Computed values

r²SCAN+rVV10 predicts that potassium cuprate(III) (KCuO2) in #47 has an average volume per atom of 13.7 Å3/atom. When KCuO2 (Cmcm) is measured, the volume is 17.33 Å³/atom (diffraction). r2SCAN gives CaThMo2O6 in #31 an average volume per atom of 12.6 Å3/atom. r2SCAN predicts that sodium gallium hydride (NaGaH4) in #180 has an average volume per atom of 15.0 Å3/atom. Measurements on NaGaH4 (Cmcm) find a volume of 13.32 Å³/atom (diffraction). PBE predicts that Sc4Ni7Si6 in Im-3m has an average volume per atom of 13.8 Å3/atom. r2SCAN predicts that TaSiAs in P4/nmm has an average volume per atom of 16.1 Å3/atom. In the lab, it shows a volume of 16.03 Å³/atom (diffraction). r²SCAN+U gives ZnNi3Mn5F18 in #150 an average volume per atom of 12.0 Å3/atom. r2SCAN gives CoPd2Be2 in #139 an average volume per atom of 10.9 Å3/atom. PBE predicts that BaZnAsH in #156 has an average volume per atom of 21.0 Å3/atom.